Computed values

Q: What does RPBE+D3 give for AlInAs2 (No. 31)?
A: The mean atomic volume is 26.0 Å^3/atom.

Q: What does DFT-r2SCAN give for Sn2CuAu (No. 156) (+2% strain applied along the [0001] axis)?
A: The mean atomic volume is 20.9 Å^3/atom.

Task: estimate the PET-MAD-S 1.6 (machine-learned potential) result for HgZnMgTe3 (No. 44).
Answer: mean atomic volume 32.4 Å^3/atom

Q: What does DFT-PBE give for IrMo3O8 (No. 148) (-2.4% (0001) biaxial strain)?
A: The mean atomic volume is 10.0 Å^3/atom.

Task: estimate the rev-vdW-DF2 result for ReWS4 (No. 187).
Answer: mean atomic volume 17.8 Å^3/atom

Q: What does DFT (LDA) give for Mo3NbS4Se4 (No. 6)?
A: The mean atomic volume is 18.6 Å^3/atom.

Task: estimate the PBE+D3 result for A-type Lu2O3 (P-3m1) (+0.75% biaxial strain in the (0001) plane).
Answer: mean atomic volume 12.9 Å^3/atom
When unstrained Lu2O3 (I213) is measured, the volume is 13.94 Å³/atom (diffraction).

Task: estimate the DFT-r2SCAN result for CaCdPF (P4/nmm).
Answer: mean atomic volume 18.4 Å^3/atom

Task: estimate the SevenNet-0 (machine-learned potential) result for Zn3Cd2Mg2O7 (No. 160) (-2.4% (0001) biaxial strain).
Answer: mean atomic volume 13.2 Å^3/atom

Task: estimate the DFT-PBE result for SnCaO2 (No. 160).
Answer: mean atomic volume 17.5 Å^3/atom

Q: What does DFT-PBE give for rock-salt sodium chloride?
A: The mean atomic volume is 23.2 Å^3/atom.
In experiments on it, the volume is 22.19 Å³/atom (diffraction).

Q: What does DFT-PBE give for InAsS2 (No. 187)?
A: The mean atomic volume is 23.9 Å^3/atom.